According to vdW-DF-cx, a nanosheet of indium gallium telluride InGa2Te3 (C2/m) (layer count 2) has an electron affinity χ of 3.59 eV. At the HSE06 hybrid DFT level, the barium copper selenide BaCu2Se2 (P-3m1) shows a volume per atom of 23.1 Å³/atom. Measurements on BaCu2Se2 (Pnma) find a volume of 21.75 Å³/atom (diffraction). According to vdW-DF2, hexagonal Pd2Ge (P-62m) has a volume per atom of 17.2 Å³/atom. At the vdW-DF2 level, intermetallic MgYIr4 (F-43m) shows a DOS near EF (about ±0.4 eV) of 0.927 states/eV per atom, a G_VRH of 32.67 GPa, a VRH-averaged elastic modulus E of 91.79 GPa, an elastic tensor component C11 of 175.4 GPa, an elastic tensor component C12 of 153.8 GPa and an elastic tensor component C44 of 65.66 GPa. At the r2SCAN meta-GGA level, CaIrInGa2Al (Pmma) shows a DOS near EF (about ±0.4 eV) of 0.256 states/eV per atom. At the HSE06 hybrid DFT level, a neutral Ni monovacancy (VNi) (next to 2 Mo and 10 Ni) in intermetallic MoNi8 (I4/mmm) (supercell of 27 atoms, under molybdenum-rich conditions) (remark: doubtful: it includes the strain energy of another functional's geometry) shows a formation enthalpy of 1.60 eV. At the OFR2 level, intermetallic Sr2Pd3 (Cmce) shows a computed band gap of 0.00 eV. At the TASK level, the (110) surface of Mg4ZrZn5 (P4/mmm) (9.1 Å film) shows a DOS near EF (about ±0.2 eV) of 0.391 states/eV per atom. According to HISS, the (0001) intermetallic Mg2In7 surface (P-31m) (21.9 Å slab) (remark: doubtful: it includes the strain energy of another functional's geometry) has a specific surface energy of 0.58 J/m^2. At the HSE06 hybrid DFT level, a Be substitutional on Si (BeSi) in Mg2SiO4 (P-3m1) (1 out of 6) (remark: doubtful: the run may have ended in a false, metastable or unconverged electronic or spin state) shows a computed width of the largest electronic gap close to EF of 4.604 eV, a computed energy of the lowest unoccupied state relative to the highest occupied state of 0.000 eV and a maximum site-projected spin moment of 0.536 Bohr magnetons. Measurements on undoped Mg2SiO4 (forsterite, Pnma) find a band gap of 8.7 eV (300 K, normal-incidence specular reflectance). At the GGA-PBEsol level, the (11-20) intermetallic Co4Cu3 surface (R-3m) (6.2 Å slab) shows a workfunction of 4.53 eV. According to HSE06 hybrid DFT, N substituting for O (site 4 of 8) in NbWV2O8 (Cm) (1 in 24) (remark: doubtful: it includes the strain energy of another functional's geometry) has a substitution energy E_sub of 3.15 eV. At the r²SCAN+rVV10 level, the (110) intermetallic Fe2Al surface (I41/amd) (7.6 Å slab) shows a workfunction of 4.07 eV. At the r2SCAN meta-GGA level, the (001) intermetallic PdNi surface (C2/m) (13.0 Å slab) (remark: doubtful: it includes the strain energy of another functional's geometry) shows a specific surface energy of 1.83 J/m^2. At the GAM level, the (010) ordered Hg0.6Zn0.4Se0.4Te0.6 surface (Cm) (8.7 Å slab) (remark: doubtful: it includes the strain energy of another functional's geometry) shows a specific surface energy of 0.08 J/m^2. According to TASK, the (100) intermetallic Zr2ZnAl surface (I4/mmm) (4.3 Å slab) has a DOS near EF (about ±0.2 eV) of 1.479 states/eV per atom. At the optB88-vdW level, a Li substitutional on Ag (LiAg) in Ag2SeO4 (Fddd) (1 out of 8) (remark: doubtful: it includes the strain energy of another functional's geometry) shows a substitution energy E_sub of -3.29 eV. At the HSE06 hybrid DFT level, the (001) surface of yttrium scandium indium nitride YScInN3 (P4/nmm) (13.9 Å slab) shows a VBM depth below vacuum of 3.66 eV. At the SCAN+rVV10 level, TiPt3SSe7 (Cm) shows a computed energy of the lowest unoccupied state relative to the highest occupied state of 0.048 eV. According to r2SCAN meta-GGA, a neutral O monovacancy (VO) (site 2 of 3) in strontium hafnium tin oxide Sr2HfSnO6 (P21/c) (40-atom supercell) has a maximum atomic displacement in the host lattice of 0.403 Å. At the HSE06+D3(BJ) level, a nanosheet of molybdenum rhenium sulfide Mo3Re2S10 (Cm) (1L) (remark: doubtful: it includes the strain energy of another functional's geometry) shows a heat of formation of -0.69 eV per atom. According to HSE12s, the (010) surface of titanium telluride Ti2Te3 (C2/m) (3.7 Å slab) has an electron affinity χ of 4.39 eV. At the HSE06 hybrid DFT level, a Sb substitutional on Nb (SbNb) in niobium carbide Nb2C (P-3m1) (1 out of 18) shows a DOS near EF (about ±0.4 eV) of 0.265 states/eV per atom. At the HSE06 hybrid DFT level, an Al substitutional on Zn (AlZn) (site 1 of 3) in cadmium mercury zinc telluride Cd3HgZn3Te7 (R3m) (1 out of 9) (remark: doubtful: it includes the strain energy of another functional's geometry) shows a substitution energy E_sub of 1.33 eV. At the rMS-RPBEl level, a Zr substitutional on La (ZrLa) in intermetallic CaLa2Ag6 (P6/mmm) (1 out of 6) (remark: doubtful: it includes the strain energy of another functional's geometry) shows a substitution energy E_sub of 1.29 eV. At the MACE-MPA-0 (machine-learned potential) level, ordered NbMo0.5W2.5 (Immm) shows a transverse sound velocity vt of the polycrystalline aggregate of 2.837 km/s and a Debye temperature ΘD from the average sound velocity of 372.5 K. According to GGA-PBEsol, a Mg substitutional on Ni (MgNi) in nickel silicide NiSi (Pmmn) (1 out of 16) has a DOS near EF (about ±0.4 eV) of 0.344 states/eV per atom. At the HISS level, the potassium calcium tin sulfide K2CaSn2S4 (C2/m) shows a computed minimum vertical band gap of 1.902 eV. According to GGA-PBEsol, Pb2SnSe3 (C2/m) has a volume per atom of 27.7 Å³/atom. According to MS-B86bl, the (110) intermetallic TiAgAl2 surface (P4mm) (6.3 Å slab) has a DOS near EF (about ±0.2 eV) of 0.634 states/eV per atom. According to HSE06 hybrid DFT, cubic antiperovskite Ca3GeO (Pm-3m) has a computed width of the largest electronic gap close to EF of 0.618 eV and a computed energy of the lowest unoccupied state relative to the highest occupied state of 0.618 eV. As measured, Ca3GeO (Imma) has an optical gap of 0.8 eV (from a Tauc plot for a direct gap, at room temperature, by diffuse reflectance, on a pressed powder). According to HSE06 hybrid DFT, ordered ZrIn0.5Al0.5 (I4/mmm) has a DOS near EF (about ±0.2 eV) of 0.510 states/eV per atom and an average electron speed at the Fermi level of 5.744 10⁵ m/s.